When RbRhS2 in R-3m is calculated with PET-OMat-S (machine-learned potential), the elastic constant C44 is 30.92 GPa, the Poisson's ratio (Hill average) is 0.271, the longitudinal speed of sound in a polycrystal is 4.656 km/s, the transverse speed of sound in a polycrystal is 2.608 km/s and the elastic Debye temperature is 311.1 K.

We ran r2SCAN+D4 on C6Al2Cl10N2S4 in P-1 and found that its volume is 22.0 Å³ per atom. Measurements on it find a volume of 22.63 Å³/atom (293 K, diffraction).

We ran PET-MAD-S 1.6 (machine-learned potential) on La3RhIn3Sn2 in P-62m and found that its energy of formation is -0.82 eV per atom.

When germanium tetrafluoride (GeF4) in I-43m (under 2 GPa) is calculated with CHGNet 0.3.0+D3(BJ) (machine-learned potential), the volume is 14.3 Å³ per atom.

When TaReGe in P-62m is calculated with r²SCAN, the density of states within about 0.2 eV of the Fermi level is 0.562 states/eV per atom.

We ran DFT-LDA on strontium hafnium sulfide (SrHfS3) in I4/mcm and found that its energy of formation is -1.94 eV per atom.

When Ni5Co2Sn in I4/mmm is calculated with PBEsol+DMFT, the largest lasting moment of a d shell in the paramagnet is 1.206 μB, the largest instantaneous moment of a d shell is 1.734 μB and the mass enhancement of the quasiparticles is 2.626.

We ran GGA-PBEsol on Ta6W5Ru in Immm and found that its elastic Debye temperature is 326.3 K.

We ran SG4 on Sc2Se3 in Fddd (-1% biaxial strain in the (001) plane) and found that its volume is 22.8 Å³ per atom.

When PbIn2SnO6 in R-3 is calculated with GGA-PBEsol, the volume is 15.8 Å³ per atom.

When PbSn2Te3 in Immm is calculated with HSE, the computed smallest direct gap is 0.465 eV.

When Hf2Ti2SnS10 in C2/m (under 2 GPa) is calculated with CHGNet 0.3.0+D3(BJ) (machine-learned potential), the volume is 19.4 Å³ per atom.

When Nb3Ru4Sn in R-3m is calculated with HSE, the volume is 15.6 Å³ per atom.

We ran GGA-PBEsol on potassium oxopentachloromolybdate(V) (K2MoOCl5) in I4mm (uniaxial strain ∥ [100]: -3%) and found that its net moment is 0.11 μB per atom.

We ran r2SCAN-L on Sc2In3B2N7 in I4mm and found that its computed band gap is 0.00 eV.

When NbRuCoPt in Pmmm is calculated with GGA-PBEsol, the energy of formation is -0.39 eV per atom.

When Ga2CuGeO5 in P3m1 is calculated with rev-vdW-DF2 (remark: doubtful: the cells may be in different spin or electronic states, so their differences needn't come from the stated change), the density of states within about 0.2 eV of the Fermi level is 0.428 states/eV per atom.

When Sr3Sb2P in P-62m is calculated with r²SCAN, the volume is 34.5 Å³ per atom.

We ran PET-OMAD-S (machine-learned potential) on SrZrSe3 in Pnma and found that its volume is 24.9 Å³ per atom.

When Hf2CoIn in P4/mmm (ferromagnetic (110) sheets with alternating magnetization) is calculated with r²SCAN (remark: doubtful: it includes the strain energy of another functional's geometry), the energy relative to the ferromagnetic start is 30.40 meV per Co atom.

When ordered Si0.5Ge0.4Sn0.1 in Imm2 is calculated with GW (G0W0@HSE06), the computed band gap is 0.70 eV.

When YTaN2O in P3221 is calculated with GGA-PBEsol, the density is 8.464 g/cm³, the mean distance to the nearest neighbour is 2.042 Å, the lattice constant a is 5.605 Å, the lattice constant c is 6.790 Å and the shortest distance from Ta to another atom is 1.966 Å.

When Pt5Au in Cmmm is calculated with WC, the volume is 15.5 Å³ per atom.

When ScMo2B6 in P6/mmm is calculated with r²SCAN, the density of states within about 0.4 eV of the Fermi level is 0.395 states/eV per atom, the shear modulus (Hill average) is 197.5 GPa, the Young's modulus (Hill average) is 477.6 GPa, the elastic constant C11 is 597.4 GPa, the elastic constant C12 is 103.3 GPa and the elastic constant C13 is 176.4 GPa.